According to r²SCAN, β-mercuric sulfide (remark: doubtful) has a volume per atom of 26 Å^3/atom. In experiments on it, the volume is 25.05 Å³/atom (diffraction).
At the GGA-PBE level, monoclinic AsGa2AlN4 in Pm shows a volume per atom of 12 Å^3/atom.
At the AM05 level, beta-quartz silicon dioxide shows a volume per atom of 14 Å^3/atom. Experiment gives it a volume of 13.23 Å³/atom (diffraction).
According to MACE-MPA-0 (machine-learned potential), orthorhombic In2GaAs2Sb in Imm2 (-0.75% biaxial strain in the (001) plane) has a volume per atom of 30 Å^3/atom.
According to PET-OMat-S (machine-learned potential), trigonal Y2AlN3 in P-3m1 has a volume per atom of 13 Å^3/atom.
According to EAM (force field), Fe2Co3Ni3 in P4mm (+1% uniaxial strain along [001]) has a volume per atom of 11 Å^3/atom.
According to DFT-LDA, trigonal ZrTaNb2N4 in P3m1 (-1.2% biaxial strain in the (0001) plane) has a volume per atom of 10 Å^3/atom.
According to GGA-PBEsol, monoclinic Ba2LaNbO6 in C2/m has a volume per atom of 16 Å^3/atom. In experiments on Ba2LaNbO6 (C2/m), the volume is 15.61 Å³/atom (300 K, diffraction).
According to AM05, rock-salt indium(III) nitride has a volume per atom of 13 Å^3/atom. Experimentally, InN (P63mc) has a volume of 15.39 Å³/atom (diffraction).
At the r2SCAN+rVV10 level, rhombohedral scandium monochloride in R-3m shows a volume per atom of 23 Å^3/atom.
According to GGA-PBEsol, tetragonal BaPbGe2O6 in P4/mmm has a volume per atom of 12 Å^3/atom.
At the PET-OMAD-S (machine-learned potential) level, trigonal PdCu7In4 in P-3m1 (-1% uniaxial strain along [11-20]) shows a volume per atom of 15 Å^3/atom.